## PbZnSSe (R3m)
BLYP results
computed band gap E_g: 1.32 eV

## ordered Sn₀.₅Ge₀.₅ (P6₃/mmc)
DFT (LDA) results
remark: doubtful: it includes the strain energy of another functional's geometry
ΔE relative to I4̄m2: 45.14 meV/atom

## CuCo₂O₄ (R3m)
DFT (PBEsol) results
net spin moment: 0.15 μ_B/atom

## WSSe (P6̄m2), (0001) plane strained biaxially by -3%, remaining dimensions unchanged
PBE+D3(BJ) results
computed band gap E_g: 0.83 eV
lab value: WSSe (P3m1): optical gap 1.89 eV (film, 1 layer, 4 K, reflectance contrast and photoluminescence)

## Sb₂Te₃, 2D form
RPBE results
CBM depth below vacuum: 3.92 eV

## BaPbZr2O6 (P4/mmm), +1% biaxial strain in the (001) plane, other dimensions held
LAK results
electron band mass: 0.88 m_e

## Ba₂TiSnO₆ (Fm3̄m), under an applied pressure of 9 GPa
DFT (r2SCAN) results
lattice parameter a: 8.004 Å
theoretical density: 6.960 g/cm³
mean nearest-neighbour distance: 2.139 Å
minimum first-shell distance around Ba: 2.830 Å
distance from barium to the furthest atom in its first coordination sphere: 2.830 Å
(V − V_0)/V_0: -4.661 %

## In₆P₅As (P3m1)
GFN1-xTB (tight binding) results
lowest Γ-point phonon frequency excluding acoustic modes (imaginary reported as negative): 25.56 cm-1

## MgCu6Zn (P4/mmm)
PET-OMAD-S (machine-learned potential) results
atomic volume: 12.3 Å^3/atom

## PbTiCSn (Pmm2)
DFT (LDA) results
N(E) within ~0.2 eV of E_F: 0.577 states/eV per atom

## Si (C2/m), +1.2% uniaxial strain along [100]
PET-MAD-S 1.6 (machine-learned potential) results
atomic volume: 21.2 Å^3/atom
lab value: unstrained Si (Fd-3m): volume 20.02 Å³/atom (298 K, diffraction)

## zinc-blende Si₀.₅Ge₀.₅
PET-OMAD-S (machine-learned potential) results
incompressibility: 77 GPa

## orthorhombic tridymite (SiO₂) (C222₁), (001)-plane biaxial strain: -1%
Vashishta (force field) results
E_strained − E_unstrained: 0.607 meV/atom
mean biaxial stress (tension positive): -0.689 GPa

## ordered InP₀.₂As₀.₈ (Cm), (001) plane strained biaxially by -4.5%, remaining dimensions unchanged
GFN1-xTB (tight binding) results
E_strained − E_unstrained: 47.23 meV/atom
mean biaxial stress (tension positive): -6.684 GPa

## Nb5Si3 (P63/mcm), at 2 GPa
DFT (PBE) results
lattice parameter a: 7.539 Å
cell length c: 5.253 Å
theoretical density: 7.049 g/cm³
mean nearest-neighbour distance: 2.605 Å
minimum first-shell distance around Nb: 2.598 Å
distance from niobium to the furthest atom in its first coordination sphere: 3.262 Å
lab value: Nb5Si3 (D8_8, P63/mcm) at ambient pressure: a = 7.54, c = 5.249 Å; Nb5Si3 (hexagonal, P63/mcm) at ambient pressure: density 7.05 g/cm³ (stabilized by carbon, nitrogen and boron)

## TaNbC (P3m1), P3m1 atomic arrangement with 50% mixed pairs
PET-OMat-S (machine-learned potential) results
relative energy taking the P3m1 atomic ordering with 33% unlike-species pairs as zero: -0.169 meV/atom

## Ba₂PbZr₃O₉ (P4/mmm)
MACE-MPA-0 (machine-learned potential) results
remark: without LO-TO splitting
highest-frequency Γ mode without LO–TO splitting: 743 cm-1

## hcp Cu (P6₃/mmc), (0001)-plane biaxial strain: -0.8%
MEAM (force field) results
E_strained − E_unstrained: 1.411 meV/atom
mean biaxial stress (tension positive): -2.457 GPa

## ordered Sc₀.₅In₀.₅N (R3̄m)
DFT (PBE) results
electron band mass: 0.42 m_e

## K₄HI₃ (P4/mmm)
DFT (PBEsol) results
electron band mass: 0.38 m_e

## B₆N₅As (R32)
rev-vdW-DF2 results
lattice parameter a: 4.623 Å
cell length c: 19.79 Å
theoretical density: 2.853 g/cm³
mean nearest-neighbour distance: 1.514 Å
minimum first-shell distance around As: 1.821 Å
distance from arsenic to the furthest atom in its first coordination sphere: 1.821 Å

## TiWO5 (Pmc21)
hybrid DFT (HSE06) results
computed E_g (direct): 2.232 eV

## WMo (R-3m)
DFT (PBE) results
ΔH_f: 0.39 eV atom⁻¹

## HfSn₃S₈, 2D form, isotropic in-plane strain of +1%
DFT (PBEsol) results
CBM depth below vacuum: 5.92 eV

## ordered Cs₀.₅Li₁.₅S (P3̄m1)
DFT (PBE) results
electron band mass: 0.44 m_e

## Mo₂SSe₂Te (P3m1), +2.25% shear deformation between [112̄0] and [0001]
PBE+D3(BJ) results
remark: without LO-TO splitting
highest-frequency Γ mode without LO–TO splitting: 424 cm-1

## Ge₅Si (Imm2), (001)-plane biaxial strain: +1%
GFN1-xTB (tight binding) results
remark: doubtful: the gap is so narrow that the bands may be inverted
harmonic average of the effective mass of holes over crystal directions: 0.049 m_e

## Ga4Al2SbPAs4 (C2), -1% biaxial strain in the (001) plane
DFT (PBEsol) results
distance from gallium to the furthest atom in its first coordination sphere: 2.577 Å
strain perpendicular to the (001) plane: 0.932 %

## BiSbO4 (P-4m2), at 15 GPa
optB88-vdW results
N(E) within ~0.2 eV of E_F: 0.207 states/eV per atom

## Ta₂Nb₄Se₁₅ (Cm)
rSCAN results
remark: doubtful: the gap is so narrow that the bands may be inverted
harmonic average of the effective mass of holes over crystal directions: 1.122 m_e

## PdPt₂Ni (Pmmm)
optB88-vdW results
N(E) within ~0.2 eV of E_F: 1.646 states/eV per atom
avg. Fermi velocity v_F: 2.594 10⁵ m/s
spin polarisation near the Fermi level: -30.34 %
largest local spin magnetic moment μ_spin: 0.733 Bohr magnetons

## SrHfBi₂Sb₄ (P4/mmm), under an applied pressure of 4 GPa
r2SCAN+rVV10 results
remark: doubtful: the k-mesh, or the interpolation on it, may be too coarse
D(E_F): 0.673 states/eV per atom